First-principles data

ωB97X predicts that monoclinic Cu2SiS3 has a calculated minimum vertical band gap of 7.495 eV. As measured, Cu2SiS3 (Cc) has a band gap of 2.56 eV (powder).